Simulation summary

crystal, symmetry, system, functional, remark, result, lab value
NaSrHgBi, No. 216, -, mBJ, -, me* 0.22 mₑ, -
BaSrFeRuO6, No. 166, 2:2 superlattice, PBEsol+U, -, density of states within about 0.4 eV of the Fermi energy 0.391 states/eV per atom; spin polarization near the Fermi level 33.11 %; largest local spin magnetic moment μ_spin 4.001 μB, -
Mn2FeCo, No. 38, 1:1 superlattice, r2SCAN, -, density of states within about 0.4 eV of the Fermi energy 1.253 states/eV per atom, -
Y2SnGe, Amm2, 3 + 3 superlattice, PET-MAD-S 1.6 (machine-learned potential), -, volume 25.3 Å3/atom, -
nickel dioxide, -, "ultrathin sheet, 2L, θ = 0°, O aligned over a deeper O atom", r2SCAN+D3(BJ), -, conduction band minimum below the vacuum level 7.03 eV, -
NbSeTe, -, "sheet, two layers, parallel, Se over Nb", r2SCAN+D3(BJ), -, density of states within about 0.2 eV of the Fermi energy 0.985 states/eV per atom; binding energy per unit area between the two layers 0.456 J m-2, -
Zn2VSe4, I-4, -, r2SCAN, -, optical reflectance for 589 nm light 25.40 %; index of refraction at 589 nm 3.006; optical extinction coefficient at a wavelength of 589 nm 0.266; index of refraction at 193 nm 2.114; optical extinction coefficient at a wavelength of 193 nm 1.241, -
rutile NbO2, P42/mnm, -, PBEsol+DMFT, -, theoretical energy band gap 0.00 eV, NbO2 (I41/a): band gap 0.88 eV
TaTiMn4B2, No. 38, 1:1 superlattice, LDA, -, total magnetic moment per atom 0.00 Bohr magnetons per atom, -
LiCuAl2Se2S2, No. 5, 1:1 superlattice, r2SCAN+D4, doubtful: it includes the strain energy of another functional's geometry, E_f -1.13 eV per atom, -
Ag2AlGaS4, P3m1, 3 + 3 superlattice, DD-RSH-CAM, -, theoretical energy band gap 2.16 eV, -
NbVCr4, No. 216, 1:1 superlattice, SevenNet-l3i5 (machine-learned potential), -, Debye temperature derived from elastic moduli 346.5 K, -
Ir2TeSeF2, No. 156, 1:1 superlattice, LDA, -, directionally averaged hole effective mass (harmonic mean) 0.821 mₑ, -
Ni2ZrTi, No. 12, 2:2 superlattice, PET-OMat-S (machine-learned potential), -, Voigt–Reuss–Hill shear modulus 36.52 GPa; VRH Young's modulus 100.8 GPa; polycrystalline Poisson's ratio ν (Hill average) 0.381; aggregate compressional wave velocity VP 5.216 km/s; transverse sound velocity vt of the polycrystalline aggregate 2.290 km/s; Debye temperature derived from elastic moduli 310.1 K, -
La2MgPb, No. 225, -, r2SCAN, -, volume 31.5 Å3/atom, -
Ta2Rh2Cu2Ni3Pt3, R3m, 2 + 2 superlattice, r2SCAN+rVV10, -, density of states within about 0.4 eV of the Fermi energy 0.892 states/eV per atom, -
TiNbPt2Si2, No. 14, 2:2 superlattice, WC, doubtful: it includes the strain energy of another functional's geometry, E_f -0.97 eV per atom, -
boron monoselenide, -, "ultrathin sheet, bilayer, parallel stacking, Se over B", N12-SX, -, theoretical energy band gap 3.34 eV, -
Mg2Zn2S2SeTe, No. 25, 1:1 superlattice, DD-RSH-CAM, -, theoretical energy band gap 2.38 eV, -
IrSn4, No. 68, -, PBEsol, -, volume 22.6 Å3/atom, IrSn4 (I41/acd): volume 22.66 Å³/atom (diffraction)
Ti6GeSb, C2/m, 2 + 2 superlattice, r2SCAN, -, optical reflectance for 589 nm light 53.80 %; index of refraction at 589 nm 3.046; optical extinction coefficient at a wavelength of 589 nm 3.163; index of refraction at 193 nm 1.717; optical extinction coefficient at a wavelength of 193 nm 2.409, -
Ni3Sn, Pmmn, -, TPSS, -, density of states within about 0.4 eV of the Fermi energy 0.872 states/eV per atom, -
FeRuSi4, No. 123, 1:1 superlattice, PBEsol, -, volume 13.3 Å3/atom, -
CoGaGe, No. 62, -, BEEF-vdW, -, volume 15.3 Å3/atom, -